DFT results

With PET-MAD-S 1.6 (machine-learned potential), we obtain for TaW3Nb (space group #42) a volume of 17 Å³/atom.
With vdW-DF, we obtain for Sc2Se3 (space group #166) a hole mass (harmonic mean over directions) of 0.749 m_e.
Calculations on a neutral V(N) center (site 1 of 4) in NbW2AlN4 (space group #6) (32-atom supercell, referenced to the pure elements) with HSE06 (remark: doubtful: it includes the strain energy of another functional's geometry) yield a formation energy of 2.0 eV.
With GFN1-xTB (tight binding), we obtain for NbSe2 (space group #187) a density of states within about 0.4 eV of the Fermi level of 1.065 states/eV per atom.
Calculations on Na2CuF4 (space group #14) with r2SCAN yield a volume of 12 Å³/atom. Experimentally, it has a volume of 12.26 Å³/atom (diffraction).
Calculations on LaTaN2O(0 1 0) surface (space group #11) (film thickness 3.9 Å) with TM yield an electron affinity of 1.7 eV.
Calculations on V2CdBr6 (space group C2/m) with MGGAC yield a largest spin moment on one atom of 2.702 μB.
With HSE06, we obtain for Rh3Ga (space group #59) a calculated band gap of 0.0 eV.
With HSE06, we obtain for a neutral V(C) center (site 4 of 4) in Ti3W3Al2C4 (space group #156) (48-atom supercell, referenced to the pure elements) (remark: doubtful: it includes the strain energy of another functional's geometry) a formation energy of 2.4 eV.
With BEEF-vdW, we obtain for an As(Cd) center in Ag2CdSiS4 (space group #31) (on 1 of 4 sublattice sites) a net spin moment of the cell of 0.999 μB and a largest spin moment on one atom of 0.338 μB.
With r2SCAN, we obtain for Zr4NiZn3(1 1 0) surface (space group #123) (film thickness 9.2 Å) a density of states within about 0.2 eV of the Fermi level of 1.004 states/eV per atom.
With SCAN, we obtain for IrSb2(0 0 1) surface (space group #14) (film thickness 12.2 Å) (remark: doubtful: it includes the strain energy of another functional's geometry) a surface energy of 1.1 J/m2.
With PBEsol, we obtain for a neutral Si(S) center in AuCu2SiS4 (space group #121) (32-atom simulation cell) a density of states within about 0.4 eV of the Fermi level of 0.407 states/eV per atom.
With LDA, we obtain for Mg4Rh2Ag3(0001) surface (space group #164) (film thickness 8.4 Å) (remark: doubtful: it includes the strain energy of another functional's geometry) a surface energy of 1.6 J/m2.
With HSE06, we obtain for the (001) surface of Ca2AgGaN (space group P21/m) (22.1 Å film) a density of states within about 0.2 eV of the Fermi level of 0.239 states/eV per atom.
Calculations on an Al(Ge) center in Fe13Ge3 (space group #221) (on 1 of 6 sublattice sites) with PET-OMat-S (machine-learned potential) yield a substitution energy of -0.4 eV.